[r²SCAN+rVV10] Sc2GeSe5 (space group Imm2): density = 4.72 g/cm3, E_hull (compound itself excluded from the hull) = 36 meV atom⁻¹, cohesive energy (E_coh) = 4.56 eV/atom
[r2SCAN] AgMn5Ge4 (space group #11): computed band gap = 0.00 eV
[r²SCAN+rVV10] InAuMgSe2 (space group #11): average volume per atom = 23.1 A^3/atom
[r2SCAN] SrZrSi (space group Pmmn): net magnetic moment μ = 0.00 Bohr magnetons per atom
[r2SCAN] ZnSiO3 (space group P63/mmc): computed band gap = 2.96 eV
[r2SCAN] InPdF5 (space group #15): net magnetic moment μ = 0.00 Bohr magnetons per atom
[r2SCAN] AlBe9Fe6Nb3Sc5 (space group #160): maximum atomic magnetic moment μ_max = 2.33 μ_B, magnetisation μ_0M = 0.28 T, magnitude of the spin polarization at the Fermi level = 17 %, energy gain of the FM state over the most stable alternative spin configuration = 10 meV per magnetic atom
[r²SCAN+rVV10] WSbO5 (space group #4): heat of formation = -1.99 eV/atom
[r2SCAN] MnCo2Si (space group #63): incompressibility = 230 GPa
[r²SCAN+rVV10] Ga3SbAs2 (space group #5): density = 5.46 g/cm3, E_hull (compound itself excluded from the hull) = 20 meV atom⁻¹, cohesive energy (E_coh) = 3.35 eV/atom
[r²SCAN+rVV10] Co3S4 (space group C2/m): average volume per atom = 14.3 A^3/atom [experiment: Co3S4 (Fd-3m): volume 14.84 Å³/atom (diffraction)]
[derived from the RPA on formation and cohesion (on r²SCAN's orbitals)] Ga2Y (space group #191): RPA formation energy of the compound per Ga atom = -1.11 eV
[G0W0@r²SCAN] Ba2CrMn2P2O2 (space group I4/mmm), start: r²SCAN: fundamental gap from single-shot GW on top of r²SCAN = 1.12 eV, smallest same-spin direct gap from G0W0 on top of r²SCAN = 1.14 eV, CBM spin splitting (G0W0, r²SCAN starting point) = 0.00 eV, valence band edge spin splitting (G0W0 on r2SCAN) = 0.00 eV
[r2SCAN] SmAsS (space group #62) (remark: 4f moments left out): net magnetic moment μ = 0.00 Bohr magnetons per atom
[r²SCAN+rVV10] SnCdSb2 (space group #122): density = 5.72 g/cm3, E_hull (compound itself excluded from the hull) = -6 meV atom⁻¹, cohesive energy (E_coh) = 2.63 eV/atom, DOS at the Fermi level = 0.00 per eV per atom
[r2SCAN] PaInO4 (space group #91): density = 8.91 g/cm3, cohesive energy (E_coh) = 6.36 eV/atom
[r2SCAN] Co5Mn2Ca (space group #194): maximum atomic magnetic moment μ_max = 3.70 μ_B, magnetisation μ_0M = 1.64 T, magnitude of the spin polarization at the Fermi level = 50 %, energy gain of the FM state over the most stable alternative spin configuration = 7 meV per magnetic atom
[r2SCAN] Ti2KF7 (space group #139): density = 3.50 g/cm3, E_hull (compound itself excluded from the hull) = 55 meV atom⁻¹, cohesive energy (E_coh) = 5.15 eV/atom
[r²SCAN+U] FeAgRbF6 (space group #74): maximum atomic magnetic moment μ_max = 4.00 μ_B, magnetisation μ_0M = 0.00 T, energy gain of the FM state over the most stable alternative spin configuration = -104.7 meV per magnetic atom
[r²SCAN+rVV10] Zn2Sb2S5 (space group #194): net magnetic moment μ = 0.00 Bohr magnetons per atom
[r²SCAN+U+rVV10] Sc2CoCuO5 (space group #156) (remark: the magnetic order is undecided): net magnetic moment μ = 0.00 Bohr magnetons per atom
[r²SCAN+rVV10] Zr2CO2 (space group #164): heat of formation = -2.56 eV/atom
[r2SCAN] MnLaSiB3 (114) (space group #139): E_vac − E_F = 3.80 eV
[r2SCAN] Ga2MoB (space group #13): average volume per atom = 14.6 A^3/atom
[r2SCAN] BaZn2S3 (space group P42/mnm): heat of formation = -1.40 eV/atom
[r2SCAN] CrTmGe (space group #187) (remark: 4f moments left out): net magnetic moment μ = 0.00 Bohr magnetons per atom
[HSEsol] LaLiSe2 (space group #166): average volume per atom = 25.1 A^3/atom
[r2SCAN] pyrochlore Lu2Ge2O7 (space group Fd-3m): density = 8.47 g/cm3, E_hull (compound itself excluded from the hull) = -47 meV atom⁻¹, cohesive energy (E_coh) = 6.09 eV/atom
[HSE06] silica (space group #122): computed band gap = 7.71 eV [experiment: SiO2 (phase not stated): band gap 9.0 eV (300 K)]
[r²SCAN with independent particles and G0W0's gap, where absorption reaches 1 per μm] ScNaGeS4 (space group #62), gap: G0W0, wavelength: 589, thickness: 500 (remark: by direct transitions alone, 0.49 eV above the indirect gap): photon energy at which the absorption coefficient reaches 1 μm⁻¹ = 3.60 eV
[PBEsol] CdPo (space group P63mc): net magnetic moment μ = 0.00 Bohr magnetons per atom
[r²SCAN+D4] tellurium disulfide (011) (space group #13): surface energy = 0.20 J m⁻²